HfC (space group P63mc) was studied in DFT-PBEsol, where its cell volume per atom equals 14 Å3/atom.
Within GFN1-xTB (tight binding), monoclinic gallium aluminum phosphide Ga₄AlP₅ (space group Cm) is found to have a cell volume per atom of 22 Å3/atom.
tetragonal Nb₃Hf₃CN₅ (space group P4mm) was studied in DFT-PBEsol, where its cell volume per atom equals 11 Å3/atom.
SeS2 (space group C2) (+2% biaxial strain in the (010) plane) was studied in PET-MAD-S 1.6+D3(BJ) (machine-learned potential) (remark: doubtful: it relaxed to a cell whose proportions differ from the given one's by over 8%), where its cell volume per atom equals 27 Å3/atom.
trigonal cesium iron tungsten oxide CsFeW₂O₈ (space group P-3c1) was studied in PBE+U, where its cell volume per atom equals 21 Å3/atom.
Within PET-OMat-S (machine-learned potential), GaAlPSb (space group R3m) (-3% biaxial strain in the (10-10) plane) is found to have a cell volume per atom of 24 Å3/atom.
Within DFT (r2SCAN), cubic gadolinium platinum antimonide GdPtSb (space group F-43m) is found to have a cell volume per atom of 24 Å3/atom.
Within PET-OMat-S (machine-learned potential), monoclinic Ti₇HfSi₇Ge (space group Pm) (+1.5% isotropic strain within the (001) plane) is found to have a cell volume per atom of 16 Å3/atom.
Within PBE+D3, BaSe2 (space group I4/mmm) is found to have a cell volume per atom of 33 Å3/atom. Experimentally, BaSe2 (C2/c) has a volume of 33.10 Å³/atom (diffraction).
Within SevenNet-0 (machine-learned potential), rhombohedral hafnium zirconium carbide HfZrC₂ (space group R-3m) is found to have a cell volume per atom of 13 Å3/atom.
monoclinic intermetallic WMo₅ (space group C2/m) (+1% isotropic strain within the (100) plane) was studied in DFT (r2SCAN), where its cell volume per atom equals 16 Å3/atom.
Within PBE+U, orthorhombic lithium manganese vanadium oxide Li₂MnV₂O₇ (space group Cmcm) is found to have a cell volume per atom of 10 Å3/atom.